Simulation summary

## KHg2, (110) film, about 9 Å thick, with Au for the outermost Hg
DFT-PBEsol results
mean nearest-neighbour (NN) spacing: 2.989 Å
thickness d from the bottommost to the topmost atom: 7.076 Å
substituent–host NN distance in the slab: 2.764 Å

## GaInNAs (R3m)
PBE+D3(BJ) results
remark: doubtful
average electron speed at the Fermi level: 3.713 10⁵ m/s

## In2RuLi (Fm-3m), neutral lithium vacancy, supercell size: 32 atoms, reference: pure elements
r2SCAN+D3(BJ) results
ΔEf: 0.8 eV

## Al2TeSe, neutral selenium-on-tellurium antisite defect in a sheet, 36-atom simulation cell
DFT (r2SCAN) results
thickness d from the bottommost to the topmost atom: 5.038 Å
mean outward displacement of first-shell atoms from the defect site: -0.070 Å
largest atomic shift in the host crystal: 0.088 Å

## FeMn3Li4As4O16 (Pm)
PBE+U results
remark: not the ground state
net magnetization: 0.7 μB/atom

## GeSi2N4 (Pm), neutral nitrogen vacancy (site 2 of 8), 28-atom simulation cell
RPBE results
remark: doubtful: the moment doesn't fit the electron count, so bands are partly filled on this k-mesh
total spin magnetic moment of the cell: 0.586 μ_B
max. atomic spin moment ms: 0.154 μ_B

## HfZnO3 (R3c)
DFT (r2SCAN) results
reciprocal of the direction-averaged inverse hole effective mass: 2.896 m_e

## AlSb (aluminium antimonide) (Cmc2_1), with +0.5% equibiaxial strain applied parallel to (11-20)
DFT-PBE results
calculated maximum gap around the Fermi energy: 0.998 eV
calculated gap between the highest occupied and lowest unoccupied levels: 0.998 eV
experiment: unstrained AlSb (F-43m): band gap = 1.68 eV (27 K)

## GaInPAs (I2_12_12_1)
DFT-PBE results
average distance from Ga to its 4 nearest neighbors: 2.446 Å

## Fe2O3 (iron sesquioxide) (R-3c), neutral hydrogen interstitial defect, 40-atom simulation cell
DFT-PBE results
largest atomic shift in the host crystal: 0.195 Å

## rutile-type iridium(IV) oxide(100) slab, 9.1 Å slab
DFT-PBE results
E_vac − EF: 6.3 eV

## Ga2InAlS6 (R3), zinc-for-gallium substitution (site 1 of 2), 1 out of 6
DFT-PBEsol results
a: 6.203 Å
cell length c: 16.85 Å
average nearest-neighbor distance at the 6-coordinate dopant site: 2.537 Å
relative change in volume per atom: 0.082 %

## Ir6YLuB2C2 (P-6m2)
DFT-PBE results
V/N: 13 Å3/atom

## Ge2Sb2Te5 (Cm)
DFT-PBEsol results
V/N: 30 Å3/atom

## dhcp Co (P63/mmc), (0001) surface, 18.2 Å film
DFT (LDA) results
E_vac − EF: 5.0 eV
experiment: Co (hcp, P63/mmc): work function = 5.1 eV ((0001) face, 300 K, photoemission)

## IrCu (P4/mmm)
revPBE results
c-axis resistivity–mean free path product: 6.082 10⁻¹⁶ Ω m²

## PdSe2 (Pa-3), Au substituting for Pd, 1 in 8
PW91 results
remark: doubtful: it includes the strain energy of another functional's geometry
substitution energy: 1.0 eV

## InGaO3 (R-3)
DFT-PBE results
calculated minimum direct band gap: 2.003 eV
experiment: InGaO3 (β-Ga2O3 type, C2/m): band gap = 3.3 eV (approximate)

## Cu2NiPt(110) slab (Pmm2), 6.3 Å slab
DFT-PBE results
E_vac − EF: 5.2 eV

## InGaAlN3 (P3m1)
PET-OMAD-S (machine-learned potential) results
VRH shear modulus G: 78.45 GPa
VRH-averaged elastic modulus E: 203.1 GPa
stiffness matrix element C11: 283.6 GPa
stiffness matrix element C12: 104.9 GPa
stiffness matrix element C13: 89.21 GPa
stiffness matrix element C33: 349.6 GPa

## PbSn3Si4C5Ge3 (Pm)
DFT-PBEsol results
V/N: 17 Å3/atom

## C14 Laves phase Fe2Ti, manganese-for-titanium substitution, doped with 8.33% manganese
DFT-PBEsol results
density of states N(E) averaged over approximately EF ± 0.4 eV: 1.303 states/eV per atom
spin polarization P close to the Fermi level: -9.03 %
total spin magnetic moment of the cell: 19.79 μ_B
max. atomic spin moment ms: 2.853 μ_B

## W3ZrHf2N6 (P-6)
PET-OMat-S (machine-learned potential) results
stiffness matrix element C44: 157.4 GPa
ω_max(Γ) of the simulation cell: 664.3 1/cm
energy of mixing ΔE_mix (reference states: HfWN2 and ZrWN2, both in space group P-6): 3.666 meV atom⁻¹
νH: 0.277
longitudinal acoustic velocity (polycrystalline average): 6.102 km/s
polycrystalline transverse sound velocity: 3.390 km/s

## SrGa2 (P6/mmm), neutral O interstitial, 24-atom cell, Sr-rich
SevenNet-0 (machine-learned potential) results
ΔEf: -3.4 eV